Calculated properties

At the PBEsol level, In4GaSb3As2 (space group Cm) shows a heat of formation of -0.1 eV/atom.
According to PBEsol, a (11-20)-oriented film of palladium telluride PdTe (about 10 Å thick, with Pt for the outermost Pd) has an electron work function of 4.8 eV.
According to PBE, the (010) surface of costibite CoSbS (space group Pmn21) (9.7 Å film) has an E$_{surf}$ of 1.2 J m-2.
According to SevenNet-l3i5 (machine-learned potential), a neutral native Hf interstitial (Hf$_{\mathrm{i}}$) in BaHfO$_{2}$S (space group P4mm) (30-atom cell, from the pure elements) has a formation energy E$_{f}$ of 3.5 eV.
At the PBE level, the MgSiO$_{3}$ perovskite (100) surface (9.9 Å film) shows an ionization potential of 6.4 eV.
At the PET-MAD-S 1.6 (machine-learned potential) level, the (001) surface of Sr2CuO3 (space group Immm) (6.3 Å film) shows an E$_{surf}$ of 0.7 J m-2.
According to PBEsol, Ag on the Si site (Ag$_{\mathrm{Si}}$) in ordered Ge$_{0.5}$Si$_{0.5}$O$_{2}$ (space group C222$_{1}$) (1 in 4) has a calculated widest band gap in the vicinity of the Fermi level of 1.739 eV and a calculated HOMO-LUMO gap of 0.000 eV.
At the PBEsol level, Co$_{2}$NiRhAg$_{4}$Cu$_{8}$ (space group P4mm) shows a D$_{calc}$ of 9.966 g/cm³, a ⟨d$_{NN}$⟩ of 2.577 Å, an a of 3.819 Å, a c-axis length of 13.93 Å, an average distance d$_{avg}$ from Ni to the 12 nearest atoms of 2.612 Å and an average distance d$_{avg}$ from Rh to the 12 nearest atoms of 2.645 Å.
According to PBE, Ta3Hf2MnSb2 (space group Pm) has a density of states within about 0.4 eV of the Fermi energy of 0.748 states/eV per atom, a spin polarization near the Fermi level of -9.52 %, a highest spin moment of any atom of 1.999 μB and a mixing energy relative to Ta$_{3}$Mn$_{3}$Sb$_{2}$ and Ta$_{3}$Hf$_{3}$Sb$_{2}$ in the Pmm2 structure of -26.15 meV/atom.
At the PBEsol level, ordered Ta$_{0.5}$Nb$_{0.5}$P (space group Pmm2) shows a heat of formation of -1.1 eV/atom.
According to PET-OMat-S (machine-learned potential), the CrB-type CaSi (001) surface (space group Cmcm) (5.8 Å film) has an E$_{surf}$ of 0.9 J m-2.
At the PBEsol level, the manganese cobalt boride MnCoB$_{2}$ (space group Pmc2$_{1}$) shows a volume of 8 Å³/atom.
According to PBE, Ga on the Ge site (Ga$_{\mathrm{Ge}}$) (site 2 of 2) in GeSi$_{2}$N$_{4}$ (space group Pm) (1 in 4) has an a of 7.826 Å, a unit-cell edge length b of 2.990 Å, a c-axis length of 7.834 Å, an average of the 4 shortest interatomic distances from the doping site of 1.873 Å and a per-atom volume change ΔV/V$_{0}$ of 0.909 %.
According to PBE, the Mo (110) surface (space group Im-3m) (17.9 Å film) has a calculated VBM–CBM gap of 0.0 eV. As measured, bulk Mo (Im-3m) has a band gap of 0 eV (a metal, no gap).
According to LDA, a neutral O interstitial in Hf4SnGeSi2O16 (space group P-4m2) (24-atom cell, from the pure elements) (remark: doubtful: it includes the strain energy of another functional's geometry) has a formation energy E$_{f}$ of 1.2 eV.
According to LDA, a sheet of GeSb2Se4 (space group R3m) (2 layers) has a cleavage energy of 0.5 J m-2.
At the PBEsol level, a neutral vacant Si site (Va$_{\mathrm{Si}}$) in MgB$_{2}$Si$_{2}$ (space group P2$_{1}$/c) (30-atom cell) shows a density of states within about 0.4 eV of the Fermi energy of 0.325 states/eV per atom.
According to r2SCAN+rVV10, the (110) surface of Li2AgSn (space group F-43m) (4.7 Å film) has an electron work function of 3.9 eV.
At the PBEsol level, a neutral vacant Ag site (Va$_{\mathrm{Ag}}$) in tetragonal AgInS$_{2}$ (32-atom cell, from the pure elements) shows a formation energy E$_{f}$ of 1.1 eV.
At the PBEsol level, alpha-quartz SiO2 (space group P3121) shows an a of 4.945 Å and a c-axis length of 5.438 Å. In the lab, it shows a = 4.91, c = 5.4 Å (α-quartz).
According to r2SCAN, Ga$_{3}$BP$_{4}$ (space group P-43m) (remark: doubtful: it includes the strain energy of another functional's geometry) has a heat of formation of -0.4 eV/atom.
According to r2SCAN, the ordered In$_{0.75}$Ga$_{0.25}$N (010) surface (space group Cm) (5.2 Å film) has an ionization potential of 5.4 eV.
According to PBE, the cubic AlSb (110) surface (4.4 Å film) has a ⟨d$_{NN}$⟩ of 2.642 Å, a vertical distance between the film's topmost and bottommost nuclei of 2.767 Å and a shortest interatomic contact of 2.642 Å.
At the PBEsol level, intermetallic NaAuPb (space group Fmmm) shows a heat of formation of -0.2 eV/atom.
According to PBEsol, the Li$_{2}$GeO$_{3}$ (100) surface (space group Cmc2$_{1}$) (14.4 Å film) has an E$_{surf}$ of 0.6 J m-2.
According to PBEsol, the ordered Hf$_{0.5}$Ti$_{0.5}$O$_{2}$ (010) surface (space group P2$_{1}$2$_{1}$2) (5.1 Å film) has an ionization potential of 6.8 eV.
At the PBEsol level, a neutral vacant Ge site (Va$_{\mathrm{Ge}}$) (next to 4 Si) in SnSi$_{2}$Ge$_{3}$ (space group P3m1) (24-atom cell) shows a mean outward relaxation of the nearest neighbours around the defect of -0.589 Å and a maximum host-atom displacement of 1.885 Å.
At the RPBE level, ordered Sn$_{0.5}$Si$_{0.5}$O$_{2}$ (space group P2) (remark: doubtful: it includes the strain energy of another functional's geometry) shows a heat of formation of -1.9 eV/atom.
According to LDA, a sheet of 1T-TiSe2 (space group P-3m1) (2 layers) has a density of states within about 0.2 eV of the Fermi energy of 0.298 states/eV per atom.
At the PBE level, the 3C-Ag (110) surface (8.6 Å film) shows an electron work function of 4.2 eV. In the lab, it shows a work function of 4.5 eV (single crystal, (110) face).
At the r2SCAN+D3(BJ) level, a neutral vacant Y site (Va$_{\mathrm{Y}}$) (7-fold site) in scandium yttrium oxide Sc$_{4}$Y$_{2}$O$_{9}$ (space group R3) (60-atom cell) shows a calculated widest band gap in the vicinity of the Fermi level of 3.601 eV and a calculated HOMO-LUMO gap of 0.000 eV.
According to PET-OMAD-S (machine-learned potential), the δ′-NbN (10-10) surface (space group P6$_{3}$/mmc) (10.2 Å film) has an E$_{surf}$ of 1.9 J m-2.